revTPSS predicts that iridium triantimonide (IrSb3) (space group #204) has a theoretical energy gap of 0.25 eV. HSE06 predicts that Li2ZnNpF8 (space group Cmmm) has a theoretical energy gap of 4.12 eV. HSE06 gives FeRh2S4 (space group Fd-3m) a theoretical energy gap of 1.50 eV. HSE06 gives cubic GaV4S8 (using the r²SCAN-relaxed structure) a theoretical energy gap of 0.53 eV. As measured, it has a band gap of 0.26 eV (cubic lacunar spinel, single crystal, 300 K, infrared reflectivity). HSE06 predicts that Ca3NbO6 (space group #148) has a theoretical energy gap of 0.16 eV. HSE06 predicts that Sr2CaRuO6 (space group #225) has a theoretical energy gap of 0.55 eV. r²SCAN+U+rVV10 predicts that Cs2RbCu2Br6 (space group #2) has a theoretical energy gap of 0.35 eV. HSE06 gives BiMnCr2O8 (space group #65) a theoretical energy gap of 0.66 eV. GW (G0W0@r²SCAN) gives Ba2ZnTeO6 (space group #166) a theoretical energy gap of 4.46 eV. As measured, Ba2ZnTeO6 (R-3m) has a band gap of 3.52 eV (12-layer polytype, powder, UV-visible absorption). HSE06 predicts that a random alloy of Mg1.238Mn0.762Si (space group Fm-3m) has a theoretical energy gap of 0.56 eV. G0W0@PBE predicts that filled skutterudite CeFe4P12 (space group #204) (using the r²SCAN-relaxed structure) has a theoretical energy gap of 0.66 eV. Experiment gives it an optical gap of 0.23 eV (filled skutterudite, optical). HSE06 gives Na4MnPu3S8 (space group #166) a theoretical energy gap of 0.54 eV. HSE06 gives calcium nickel nitride (CaNiN) (space group #131) a theoretical energy gap of 0.69 eV. GW (G0W0@r²SCAN) gives Zn4InGaO7 (space group #194) a theoretical energy gap of 3.38 eV. In experiments on Zn4InGaO7 (amorphous), the optical gap is 2.85 eV (298 K, nominal target composition, film Zn content differs, Tauc plot). HSE06 predicts that Rb2NaCaF6 (space group #225) has a theoretical energy gap of 0.15 eV. HSE06 gives Y2CoFeO6 (space group #12) a theoretical energy gap of 2.76 eV. HSE06 gives Ce4O4Se3 (space group Amm2) a theoretical energy gap of 1.70 eV. Measurements on Ce4O4Se3 (Amm2) find an optical gap of 1.7 eV (powder, diffuse reflectance). r²SCAN+rVV10 gives Ba5P3 (space group #12) a theoretical energy gap of 0.12 eV. HSE06 predicts that Ca5P3 (space group I4/mcm) has a theoretical energy gap of 0.94 eV. HLE17 predicts that CsLaP4O12 (space group #4) (using the r²SCAN-relaxed structure) has a theoretical energy gap of 3.92 eV. HSE06 predicts that Y3AlTiS7 (space group #173) has a theoretical energy gap of 1.11 eV. GW (G0W0@r²SCAN) predicts that barium hexafluorotitanate (BaTiF6) (space group #166) has a theoretical energy gap of 8.49 eV. GW (G0W0@r²SCAN) predicts that ScV2O6 (space group #8) has a theoretical energy gap of 1.17 eV. HSE06 gives MgCr2O2(PO4)2 (space group #70) a theoretical energy gap of 0.75 eV.